Calculated properties

Calculations on HfNiSi [F-43m] with DFT-PBEsol yield an elastic constant C44 of 94.63 GPa, a Poisson's ratio (Hill average) of 0.262, a longitudinal speed of sound in a polycrystal of 5.596 km/s, a transverse speed of sound in a polycrystal of 3.177 km/s and an elastic Debye temperature of 420.9 K. Calculations on α-lithium aluminum oxide [R-3m] (biaxially strained by +1.6% in the (11-20) plane) with DFT-r2SCAN yield a volume of 8.2 Å³/atom. When unstrained LiAlO2 (P41212) is measured, the volume is 10.43 Å³/atom (345 K, diffraction). With EAM (force field), we obtain for Zr2Ni [I4/mcm] a volume of 17.8 Å³/atom. Experimentally, it has a volume of 18.47 Å³/atom (diffraction). Calculations on Pd2AuInSn [P3m1] with PET-MAD-S 1.6 (machine-learned potential) yield a volume of 19.4 Å³/atom. Calculations on sodium zinc antimonide (NaZnSb) [P4/nmm] (2 GPa) with DFT-PBEsol yield a resistivity times mean free path, ρλ (along c) of 460.2 10⁻¹⁶ Ω m². Calculations on HfTi2C3 [P-3m1] with PET-OMat-S (machine-learned potential) yield a shear modulus (Hill average) of 162.1 GPa, a Young's modulus (Hill average) of 397.9 GPa, an elastic constant C11 of 457.2 GPa, an elastic constant C12 of 138.7 GPa, an elastic constant C13 of 139.0 GPa and an elastic constant C33 of 442.7 GPa. Calculations on potassium lanthanum sulfide (KLaS2) [R-3m] with DFT-HSE06 yield a computed band gap of 3.34 eV. Experiment gives KLaS2 (R-3m) a band gap of 3.82 eV (doped, band edge in photoluminescence excitation). With DFT-r2SCAN, we obtain for VZrTi2N2 [Amm2] a computed band gap of 0.00 eV. Calculations on Al3PAsSb [Imm2] with DFT-PBEsol yield a hole mass (harmonic mean over directions) of 0.239 m_e, a shear modulus (Hill average) of 36.41 GPa, a Young's modulus (Hill average) of 92.90 GPa, a Poisson's ratio (Hill average) of 0.276 and a Vickers hardness (empirical estimate) of 5.498 GPa. Calculations on TiMo2 [P-3m1] with EAM (force field) yield a bulk modulus of 177 GPa. Calculations on elemental silver (Ag) with DFT-r2SCAN yield a computed band gap of 0.00 eV. In the lab, it shows a band gap of 0 eV (a metal, no gap). With PBEsol on HSE06 bands + SOC, we obtain for InGaAlN3 [P3m1] an electron mobility at 300 K (mean over directions) of 1194 cm²/(V s), an electron mobility at 300 K (in the basal plane) of 1110 cm²/(V s), an electron mobility at 300 K (along c) of 1362 cm²/(V s), an electron mobility at 300 K (in the strained plane, on average) of 1110 cm²/(V s), an electron mobility at 300 K (normal to the strained plane) of 1362 cm²/(V s) and a hole mobility at 300 K (mean over directions) of 29.25 cm²/(V s).